tetragonal Nb4MoGa (P4/mcc, tetragonal), in the unit cell of Hf4MoGa / DFT (r2SCAN) / nearest-neighbor distance averaged over all atoms 2.792 Å / mean Nb-site bond distance (CN = 15) 3.246 Å
rhombohedral CdCN2 (R-3m, rhombohedral) / DFT-LDA (remark: doubtful) / electron effective mass 0.65 m₀
CoPd2 (C2/m), spins ferromagnetic / DFT (r2SCAN) / cell parameter a 10.23 Å / lattice parameter b 2.730 Å / c 6.215 Å / volumetric mass density 10.86 g/cc / nearest-neighbor distance averaged over all atoms 2.523 Å / β angle of the conventional unit cell 106.6 degrees
orthorhombic AlNbO4 (P21212, orthorhombic), -1% (100) biaxial strain / DFT (PBEsol) / cell parameter a 4.540 Å / lattice parameter b 4.887 Å / c 5.433 Å / volumetric mass density 5.067 g/cc / nearest-neighbor distance averaged over all atoms 1.912 Å / distance from aluminum to the closest atom in its first coordination shell 1.865 Å
tetragonal CoPtPdNi5 (P4/mmm, tetragonal), under uniaxial strain of -1% in the [110] direction / EAM (force field) / strain energy E_s 0.582 meV/atom / σ_uniaxial (tensile > 0) -1.607 GPa
tetragonal Al2Sc3Ga2N7 (I4mm, tetragonal) / DFT (r2SCAN) / hole effective mass (harmonic mean over directions) 0.368 m₀
Hg3Zn2STe4 (R3m) / PET-OMAD-S (machine-learned potential) / elastic modulus C44 13.73 GPa / isotropic Poisson ratio (VRH) 0.364 / longitudinal sound velocity v_l (polycrystalline) 2.995 km/s / v_t (polycrystal) 1.385 km/s / θ_D from the mean sound velocity 149.3 K
Hf3PtS2Se6 (P2/m) / MN15-L / calculated band-gap energy 0.52 eV
trigonal Sn2Pb2SSe3 (P3m1, trigonal) / GW (G0W0@HSE06) / calculated direct band gap 1.452 eV
monoclinic InAl3N3P (Cm, monoclinic) / DFT (r2SCAN) / bulk elastic modulus 102 GPa
monoclinic LiMgAg2Au3 (C2, monoclinic) / HSE12s / D(E) averaged from about 0.2 eV below to about 0.2 eV above E_F 0.208 states/eV per atom
monoclinic Cr3AgO8 (C2/m, monoclinic) / TASK / maximum local spin moment 2.834 μ_B / median photon energy hν for optical transitions 3.303 eV
hexagonal Pb4Nb2O9 (P63/m, hexagonal) / DFT (PBEsol) / ΔE_f -1.89 eV/atom
rhombohedral Hf3TiS8 (R-3m, rhombohedral) / rev-vdW-DF2 / volume per atom 21.8 A^3/atom
orthorhombic Nb2Ni (Fmmm, orthorhombic), in the unit cell of Nb2Pd / hybrid DFT (HSE06) / calculated band-gap energy 0.00 eV
anatase-type SnO2 / DFT (PBEsol) / v_t (polycrystal) 2.865 km/s / θ_D from the mean sound velocity 400.1 K; vs experiment: SnO2 (P42/mnm): Debye temperature = 555 K (single crystal, from elastic constants, from ultrasonic elastic constants); SnO2 (cassiterite, P42/mnm): transverse speed of sound = 3.4 km/s (mean value for mineral)
orthorhombic Fe2Pd3 (Cmcm, orthorhombic), 90° spiral magnetic order / DFT (PBEsol) / D(E) averaged from about 0.4 eV below to about 0.4 eV above E_F 1.149 states/eV per atom / maximum local spin moment 2.926 μ_B / ΔE vs. the FM-start solution 117.0 meV per Fe atom
rhombohedral SrWF6 (R-3m, rhombohedral) / MACE-MPA-0 (machine-learned potential) (remark: doubtful: the cell is unstable against strain in DFT) / elastic modulus C11 50.41 GPa / elastic modulus C12 62.54 GPa / elastic modulus C13 36.18 GPa / elastic modulus C33 115.5 GPa / elastic modulus C44 -3.04 GPa
hexagonal ZnAuSb (P63mc, hexagonal) / DFT (r2SCAN) / volume per atom 21.8 A^3/atom
YFe2CoC (P4/mmm) / SevenNet-l3i5 (machine-learned potential) (remark: doubtful: the cell is unstable against strain in DFT) / isotropic shear modulus μ (Hill approximation) 67.69 GPa / Young's modulus (Voigt–Reuss–Hill average) 185.1 GPa / elastic modulus C11 390.3 GPa / elastic modulus C12 158.6 GPa / elastic modulus C13 146.6 GPa / elastic modulus C33 411.6 GPa
CsRhS2 (R3m) / hybrid DFT (HSE06) / calculated band-gap energy 2.23 eV
cubic Ti3Sn (Pm-3m, cubic), -0.8% (001) biaxial strain / hybrid DFT (HSE06) / calculated band-gap energy 0.00 eV
trigonal TiSi3VC5 (P3m1, trigonal), in the unit cell of TiSi3TaC5 / DFT (r2SCAN) / magnetization M 0.06 μ_B/atom
rhombohedral PbSrSTe (R3m, rhombohedral) / WC / hole effective mass (harmonic mean over directions) 0.451 m₀
tetragonal LaPdAuSn2 (P4/nmm, tetragonal) / PET-MAD-S 1.6 (machine-learned potential) / ΔE_f -0.77 eV/atom
orthorhombic Fe3Pd5 (Cmmm, orthorhombic), AFM, alternating (100) planes / LAK / D(E) averaged from about 0.4 eV below to about 0.4 eV above E_F 0.620 states/eV per atom / maximum local spin moment 3.509 μ_B
TaS2 (Pa-3) / HSE06+D3(BJ) / volume per atom 17.8 A^3/atom; vs experiment: TaS2 (Fmm2): volume = 35.06 Å³/atom (diffraction)
Ni2Se3 (R-3), -0.5% biaxial strain in the (0001) plane / PET-MAD-S 1.6 (machine-learned potential) / volume per atom 17.4 A^3/atom
monoclinic Mg2V2O7 (C2/m, monoclinic) / B3LYP / calculated band-gap energy 4.17 eV
trigonal ZrMo2SiC4 (P3m1, trigonal) / optB88-vdW / D(E) averaged from about 0.2 eV below to about 0.2 eV above E_F 0.336 states/eV per atom
tetragonal PdNiInSn (P4mm, tetragonal) / SOGGA / volume per atom 17.0 A^3/atom
orthorhombic NiSe2 (Pbca, orthorhombic) / DFT (r2SCAN) (remark: doubtful: it includes the strain energy of another functional's geometry) / total energy with respect to the pyrite-type structure 0.670 meV/atom